Calculations on InMoO4 (C2/c) with MACE-MPA-0 (machine-learned potential) yield a bulk modulus K of 125 GPa.

Calculations on Ag3LiSc4Se8 (I-4) with PET-OMat-S (machine-learned potential) yield a bulk modulus K of 56 GPa.

Calculations on CaCu2P2 (P4/nmm) with MACE-MPA-0 (machine-learned potential) yield a bulk modulus K of 84 GPa.

Calculations on PbCdSnS3 (P3m1) with DFT-PBEsol yield a bulk modulus K of 68 GPa.

With EAM (force field), we obtain for PtCoNiCu3 (Cm) a bulk modulus K of 166 GPa.

Calculations on SrRh5P2 (Immm) with PET-OMat-S (machine-learned potential) yield a bulk modulus K of 150 GPa.

With PET-OMat-S (machine-learned potential), we obtain for Al2PZr6 (P-62m) a bulk modulus K of 109 GPa.

Calculations on FePt2Au (P4/mmm) with EAM (force field) (remark: doubtful: it relaxed to a cell whose proportions differ from the given one's by over 8%) yield a bulk modulus K of 219 GPa.

With rVV10, we obtain for ISiTe (C2/m) a bulk modulus K of 20 GPa.

Calculations on Na3LiCa4Tl4Sn4 (P-43m) with DFT-PBEsol yield a bulk modulus K of 32 GPa.

With DFT-PBEsol, we obtain for Ca4Mg2CoRh3 (C2) a bulk modulus K of 63 GPa.

With MEAM (force field), we obtain for Ni4Pd3 (R3m) a bulk modulus K of 188 GPa.

Calculations on HgSeTe2Zn2 (Pm) with PET-OMAD-S (machine-learned potential) yield a bulk modulus K of 49 GPa.

With PET-OMat-S (machine-learned potential), we obtain for AgO4VZn (I-4) a bulk modulus K of 56 GPa.

With DFT-PBEsol, we obtain for HfNiPd (I4mm) a bulk modulus K of 178 GPa.

With DFT-PBEsol, we obtain for Si4TiW2Zr3 (Amm2) a bulk modulus K of 185 GPa.

Calculations on Co3Pd (I4/mmm) with PET-OMat-S (machine-learned potential) yield a bulk modulus K of 158 GPa.

With Stillinger-Weber (force field), we obtain for Cd4HgSe2Te3 (R3m) a bulk modulus K of 46 GPa.

With DFT-PBEsol, we obtain for CaSr8 (I4/mmm) a bulk modulus K of 13 GPa.

Calculations on Zr4SnPN2 (P-6m2) with DFT-PBEsol yield a bulk modulus K of 170 GPa.

With PET-OMAD-S (machine-learned potential), we obtain for Mg3O16W4Zn (C2) a bulk modulus K of 143 GPa.

In the lab, TaSi2 (P6422) shows a bulk modulus of 192.5 GPa (295 K, resonant ultrasound spectroscopy). Calculations on C40 TaSi2 (P6422) with DFT-PBEsol yield a bulk modulus K of 197 GPa.

Calculations on In5S7 (C2/m) with PET-MAD-S 1.6 (machine-learned potential) yield a bulk modulus K of 42 GPa.

Calculations on Se3Sr4Te (I4/mmm) with PET-OMAD-S (machine-learned potential) yield a bulk modulus K of 45 GPa.

Calculations on GeSnTe (P2_1/m) with r2SCAN+rVV10 yield a bulk modulus K of 35 GPa.

Calculations on Be3S2Se (C2/m) with rev-vdW-DF2 yield a bulk modulus K of 40 GPa.

Calculations on V9W (P2_1/m) with DFT-PBEsol yield a bulk modulus K of 209 GPa.

Calculations on Br3ClH4Yb4 (I4mm) with DFT-r2SCAN yield a bulk modulus K of 23 GPa.

Calculations on AlCo3Mn2 (Cmmm) with MACE-MPA-0 (machine-learned potential) yield a bulk modulus K of 171 GPa.

Calculations on Al3Ga3Mn2 (C222) with DFT-HSE06 (remark: doubtful) yield a bulk modulus K of 65 GPa.

Calculations on Ir2Sc3Zn (P4/mmm) with PET-OMAD-S (machine-learned potential) yield a bulk modulus K of 124 GPa.

With DFT-r2SCAN, we obtain for CuSn4 (Ccce) a bulk modulus K of 56 GPa.